crystal  symmetry  system  expt.  functional  volume [Å³ per atom]
D019 V3Sn  P63/mmc  no spin  V3Sn (P63/mmc): volume = 15.99 Å³/atom (diffraction)  r2SCAN  15.4